Calculated properties

rhombohedral Cd5Se4Te in R3m, No. 160, under biaxial strain of +1% in the (11-20) plane; DFT-PBEsol; calculated band gap 0.0 eV [measured: CdSe0.8Te0.2 (alloy, P63mc): band gap 1.56 eV (film, optical absorption)]
C10H6Se2 in P-1, at 0.5 GPa; HSE12; calculated band gap 3.3 eV